BN2H7 (Pbcn): calculated and measured properties

### Volume
| source | value | notes |
|---|---|---|
| measured | 7.82 Å³/atom | 95 K, diffraction |
| r²SCAN+rVV10 | 7.27 Å³/atom | calculated |